DFT results

Formula & Space group & Functional & Volume [A^3/atom] & observed \\
\hline
Nd3Mg13 & R3m & GGA-PBE & 25.9 & - \\
NaLiMgS2 & No. 156 & r²SCANh & 19.4 & - \\
MgNiCo2O4 & C2/m & r²SCAN+U & 9.4 & - \\
AsClF8 & No. 15 & r²SCAN+D4 & 14.3 & - \\
LiAuI4 & No. 14 & optB86b-vdW & 32.9 & volume 33.09 Å³/atom (diffraction) \\
L12 HfAl3 & Pm-3m & r²SCAN & 16.8 & - \\
Li3Ba2NbN4 & C2/c & r²SCAN & 15.4 & - \\
PaNiP & P63/mmc & GGA-PBEsol & 16.3 & - \\
Si2O3Br2 & No. 37 & r²SCAN+rVV10 & 23.4 & - \\
CrSbO4 & No. 109 & PBE+U & 11.2 & - \\
MnSCl & No. 59 & GGA-PBE & 24.0 & - \\
NaBiTi2O6 & No. 26 & r²SCAN & 11.6 & - \\
Tl2PdF4 & No. 12 & r²SCAN & 19.1 & - \\
Pb2HgF6 & No. 190 & r²SCAN+rVV10 & 14.3 & - \\
BaSrYRuO6 & No. 216 & r²SCAN & 14.2 & - \\
SrMn3O6 & No. 162 & r²SCAN & 12.7 & - \\
(NH4)2KMoF6 & Fm-3m & r²SCAN & 10.5 & - \\
CeIr6Sb & No. 225 & r²SCAN & 16.1 & - \\
CuFeI4 & No. 121 & r²SCAN+rVV10 & 34.3 & - \\
K9Mg8Sb7O30 & Cm & r²SCAN+rVV10 & 14.3 & - \\
Cd2SiS4 & No. 121 & r²SCAN & 24.8 & - \\
BaCaFeRuO6 & No. 146 & r²SCAN & 12.2 & - \\
Cs3OCl & Cmcm & r²SCAN & 35.0 & Cs3OCl (Pnma): volume 34.30 Å³/atom (diffraction) \\
Rb6Fe2Ge5As7 & R3m & GGA-PBEsol & 26.4 & - \\
RbO4 & No. 97 & r²SCAN & 21.3 & - \\
ZrMn6Sn6 & No. 191 & GGA-PBE & 17.4 & - \\
W9Ir9B2 & No. 44 & GGA-PBE & 14.3 & - \\
Na2V3O6 & No. 12 & GGA-PBE & 10.9 & - \\
U2SbN2 & No. 139 & r²SCAN & 18.8 & volume 18.70 Å³/atom (diffraction) \\
HfZrZn2 & Fm-3m & r²SCAN & 18.0 & - \\
CuGaSi2As4 & No. 31 & r²SCAN & 21.0 & - \\
CeSi3 & No. 221 & r²SCAN & 18.0 & - \\